EuBe13 (Fm-3c): calculated and measured properties

Density. Calculations give 3.28 g/cm³ with r2SCAN meta-GGA. Measurements give 3.282 g/cm³ (X-ray density).

Debye temperature. Calculations give 941 K with r2SCAN meta-GGA. Measurements give 835 K (roughly, from the low-temperature heat capacity, on a single crystal).

Band gap. Calculations give 0.00 eV with r2SCAN meta-GGA. Measurements give 0 eV (a metal, no gap).